* W6CdPbSe6 (P-6, #174): PET-OMat-S (machine-learned potential) Voigt–Reuss–Hill shear modulus 19.79 GPa, Hill-averaged Young's modulus 51.47 GPa, second-order elastic constant C11 42.15 GPa, second-order elastic constant C12 19.71 GPa, second-order elastic constant C13 32.89 GPa, second-order elastic constant C33 239.9 GPa
* NaCl-type mercury(II) telluride, started as P3121: MACE-MPA-0 (machine-learned potential) (remark: doubtful: the cell's symmetry or starting geometry may have kept it from a lower structure) Voigt–Reuss–Hill shear modulus 13.95 GPa, Hill-averaged Young's modulus 37.93 GPa, second-order elastic constant C11 68.03 GPa, second-order elastic constant C12 33.56 GPa, second-order elastic constant C44 12.10 GPa; vs measured: HgTe (F-43m): shear modulus = 14.7 GPa, Young's modulus = 39.4 GPa (290 K, Hill average from single-crystal stiffnesses)
* Al6SbAs5 (P3m1, #156): PET-OMat-S (machine-learned potential) Voigt–Reuss–Hill shear modulus 37.02 GPa, Hill-averaged Young's modulus 92.92 GPa, second-order elastic constant C11 117.3 GPa, second-order elastic constant C12 37.82 GPa, second-order elastic constant C13 32.16 GPa, second-order elastic constant C33 129.6 GPa
* GaAlNP (R3m, #160): PET-MAD-S 1.6 (machine-learned potential) Voigt–Reuss–Hill shear modulus 59.58 GPa, Hill-averaged Young's modulus 151.4 GPa, second-order elastic constant C11 182.1 GPa, second-order elastic constant C12 54.99 GPa, second-order elastic constant C13 68.33 GPa, second-order elastic constant C33 259.2 GPa
* Re6IrPd (P-6m2, #187): SevenNet-l3i5 (machine-learned potential) Voigt–Reuss–Hill shear modulus 99.42 GPa, Hill-averaged Young's modulus 272.3 GPa, second-order elastic constant C11 491.2 GPa, second-order elastic constant C12 279.0 GPa, second-order elastic constant C13 253.2 GPa, second-order elastic constant C33 584.1 GPa
* La2MnCoO6 (R-3, #148): PET-OMat-S (machine-learned potential) Voigt–Reuss–Hill shear modulus 60.97 GPa, Hill-averaged Young's modulus 161.3 GPa, second-order elastic constant C11 241.0 GPa, second-order elastic constant C12 129.2 GPa, second-order elastic constant C13 96.24 GPa, second-order elastic constant C33 241.4 GPa
* HfZr3O8 (C222, #21): PBEsol Voigt–Reuss–Hill shear modulus 40.65 GPa, Hill-averaged Young's modulus 113.7 GPa, νH 0.399, longitudinal acoustic velocity (polycrystalline average) 6.507 km s⁻¹, speed of sound (shear waves, polycrystal) 2.672 km s⁻¹
* Pb2MnS3 (C2/m, #12): MACE-MPA-0 (machine-learned potential) Voigt–Reuss–Hill shear modulus 18.28 GPa, Hill-averaged Young's modulus 49.70 GPa, νH 0.359, longitudinal acoustic velocity (polycrystalline average) 3.540 km s⁻¹, speed of sound (shear waves, polycrystal) 1.659 km s⁻¹, elastic Debye temperature θD 193.9 K
* InGaSbAs (I212121, #24): SevenNet-0 (machine-learned potential) Voigt–Reuss–Hill shear modulus 16.34 GPa, Hill-averaged Young's modulus 43.57 GPa, νH 0.333, empirically estimated Vickers hardness 2.468 GPa, longitudinal acoustic velocity (polycrystalline average) 3.504 km s⁻¹, speed of sound (shear waves, polycrystal) 1.754 km s⁻¹
* aluminium: EAM (force field) Voigt–Reuss–Hill shear modulus 25.66 GPa, Hill-averaged Young's modulus 69.09 GPa, second-order elastic constant C11 104.6 GPa, second-order elastic constant C12 59.95 GPa, second-order elastic constant C44 28.16 GPa, νH 0.346; vs measured: shear modulus = 25 GPa (fcc, 298 K), Young's modulus = 70 GPa (thin rod), C11 = 108 GPa (fcc), C12 = 60.7 GPa (300 K), C44 = 28 GPa (fcc, single crystal, 300 K, literature measurements), Poisson's ratio = 0.345 (293 K, isotropic aggregate)
* Hf2Zr2C3N (R3m, #160): PET-MAD-S 1.6 (machine-learned potential) Voigt–Reuss–Hill shear modulus 160.2 GPa, Hill-averaged Young's modulus 386.4 GPa, second-order elastic constant C11 428.0 GPa, second-order elastic constant C12 109.9 GPa, second-order elastic constant C13 122.8 GPa, second-order elastic constant C33 406.3 GPa
* MgHg2S3 (Pmn21): PET-OMAD-S (machine-learned potential) Voigt–Reuss–Hill shear modulus 15.34 GPa, Hill-averaged Young's modulus 42.23 GPa, νH 0.376, longitudinal acoustic velocity (polycrystalline average) 3.607 km s⁻¹, speed of sound (shear waves, polycrystal) 1.607 km s⁻¹, elastic Debye temperature θD 186.4 K